Computed values

Within HSE, rhombohedral GeSe in R3m is found to have a computed lowest direct bandgap of 0.70 eV. As measured, GeSe (Pnma) has a smallest direct gap of 1.15 eV (single crystal, room-temperature absorption).